Simulation summary

PBE predicts that cubic ZnHfF6 (Fm-3m) (under biaxial strain of -1.2% in the (110) plane) has a strain energy per atom of 1.881 meV atom⁻¹ and a mean in-plane stress (negative in compression) of -1.504 GPa.

r2SCAN predicts that tetragonal TaNbCN (P4/mmm) (+4.5% uniaxial strain parallel to [001]) has a density of states N(E) averaged over approximately EF ± 0.2 eV of 0.382 states/eV per atom, a mean Fermi speed of 8.430 10⁵ m/s, a strain energy per atom of 36.62 meV atom⁻¹ and a uniaxial stress σ (positive in tension) of 22.47 GPa.

SCAN predicts that an isolated sheet of Hf2TiS5Se has a CBM depth below vacuum of 5.6 eV.

PBE gives trigonal Cs2AuMnCl6 (P-3m1) (pressure: 8 GPa) a density of states N(E) averaged over approximately EF ± 0.2 eV of 0.315 states/eV per atom, a spin polarisation near the Fermi level of 77.51 % and a maximum atom-resolved spin moment of 3.834 Bohr magnetons.

PBE predicts that hexagonal strontium digallide (P6/mmm) (+1.6% uniaxial strain parallel to [1-100]) has a calculated band-gap energy of 0.0 eV.

PBEsol predicts that trigonal FePtNi (P3m1) (keeping the FeCoNi lattice) has a maximum atom-resolved spin moment of 2.405 Bohr magnetons, a free-carrier plasma energy averaged over all directions of 7.112 eV, a free-carrier plasma energy in the ab plane of 7.800 eV, a Drude ħω_p (c-axis component) of 5.483 eV, a directionally averaged resistivity–mean free path product of 5.962 10⁻¹⁶ Ω m² and a ρ0λ within the basal plane of 4.999 10⁻¹⁶ Ω m².

r2SCAN gives orthorhombic SrZrSi2 (Amm2) (under biaxial strain of +1% in the (001) plane) a DOS at the Fermi level of 0.477 states/eV per atom and a mean Fermi speed of 4.245 10⁵ m/s.

LDA gives cubic VMn2Al (Pm-3m) (remark: doubtful: it includes the strain energy of another functional's geometry) a relative energy vs. Fm-3m ordering of 26.57 meV atom⁻¹.

PBEsol predicts that gamma-Si3N4 (Fd-3m) (remark: without LO-TO splitting) has a highest phonon wavenumber at q = 0 (without LO–TO splitting) of 955 cm⁻¹. In experiments on Si3N4 (P63/m), the highest zone-centre phonon is 1047 cm⁻¹ (Raman).

HSE06@PBE predicts that monoclinic In2GaAl2P5 (Cm) has a calculated lowest direct band-gap energy E_dir of 2.241 eV.

LDA gives diopside (CaMgSi2O6) (C2/c) (+2% biaxial strain in the (001) plane) a maximum distance from Ca to its first-shell neighbors of 2.772 Å and a strain perpendicular to the (001) plane of -0.795 %.

PW91 predicts that an isolated sheet of MoSSe (remark: doubtful) has a work function Φ of 5.1 eV.

PBE predicts that hexagonal Hf9Mo3CrGa (P63/mmc) has an a-axis length of 8.629 Å and a c-axis length of 8.615 Å.

r2SCAN gives hexagonal Nb2CP (P63/mmc) a cell volume per atom of 14 Å³/atom.

non-SCC DFTB (tight binding) predicts that hexagonal silica (P6322) has a cell volume per atom of 15 Å³/atom. Experimentally, SiO2 (P3121) has a volume of 12.62 Å³/atom (diffraction).

PBEsol gives monoclinic ordered Si0.25Ge1.75Mo (Pm) a density of states N(E) averaged over approximately EF ± 0.4 eV of 0.140 states/eV per atom.

CHGNet 0.3.0 (machine-learned potential) gives orthorhombic HfZrMo2O8 (C222) a G_Hill of 28.30 GPa, a Young's modulus E in the Hill approximation of 78.81 GPa, a polycrystalline Poisson's ratio ν (Hill average) of 0.392, an isotropic aggregate VP of 5.256 km/s, a polycrystalline shear wave velocity of 2.213 km/s and a ΘD (elastic) of 308.3 K.

PBE+D3(BJ) predicts that trigonal NbMo3S7Se (P3m1) has a ΔHf of -1.0 eV atom⁻¹.

LDA predicts that hexagonal Ag4CuAl5 (P-6m2) has a density of states N(E) averaged over approximately EF ± 0.2 eV of 0.262 states/eV per atom.

GFN1-xTB (tight binding) gives monoclinic GeSi2 (C2/m) (+1.2% uniaxial strain parallel to [100]) a wavenumber of the lowest-lying optical phonon at the Brillouin zone centre (negative if imaginary) of 87.75 cm⁻¹.

PBE+D3(BJ) predicts that 1T-tantalum diselenide has a cell volume per atom of 21 Å³/atom. Measurements on TaSe2 (P63/mmc) find a volume of 21.75 Å³/atom (diffraction).

PBE predicts that cubic ordered Sn0.125Si0.375Ge0.5 (P-43m) (remark: without LO-TO splitting) has a highest phonon wavenumber at q = 0 (without LO–TO splitting) of 376 cm⁻¹.

r2SCAN predicts that rhombohedral AlBN2 (R3m) (under biaxial strain of +2% in the (0001) plane) (remark: doubtful) has a hole effective mass (harmonic mean over directions) of 0.622 m0.

PBE gives RuCo2NiSi8 (R3m) (-1% uniaxial strain along [1-100]) a cell volume per atom of 13 Å³/atom.

PBEsol gives tetragonal SiGa (I-4m2) (keeping the SiSn lattice) a density of states N(E) averaged over approximately EF ± 0.2 eV of 0.538 states/eV per atom and a mean Fermi speed of 9.775 10⁵ m/s.

PBEsol gives tetragonal K2WF4Cl2 (P4/mmm) a cell volume per atom of 20 Å³/atom.

WC gives rhombohedral ordered Sc0.8In0.2N (R-3m) (under biaxial strain of +2% in the (0001) plane) a hole effective mass (harmonic mean over directions) of 0.587 m0.

r2SCAN predicts that NaCuS (P4/nmm) (+3% biaxial strain in the (001) plane, other dimensions held) has a wavenumber of the lowest-lying optical phonon at the Brillouin zone centre (negative if imaginary) of 60.40 cm⁻¹.

rev-vdW-DF2 predicts that orthorhombic PHF2 (P212121) (under biaxial strain of +2% in the (001) plane) has a me* of 1.04 m0.

PET-OMat-S (machine-learned potential) gives tetragonal CeFeCoGe2 (I-4m2) a wavenumber of the lowest-lying optical phonon at the Brillouin zone centre (negative if imaginary) of 103.7 cm⁻¹.

PET-OMat-S (machine-learned potential) predicts that NbSiC2 (P63mc) (remark: without LO-TO splitting) has a highest phonon wavenumber at q = 0 (without LO–TO splitting) of 695 cm⁻¹.

r²SCAN+rVV10 predicts that hexagonal niobium diboride (P6/mmm) (keeping the VB2 lattice) has a ΘD (elastic) of 1107 K.